C6H14AgClN2O4 (P21/m): theory against experiment

Volume
- calculated, r²SCAN+rVV10: 8.6 Å³/atom
- experiment: 9.09 Å³/atom (150 K, diffraction)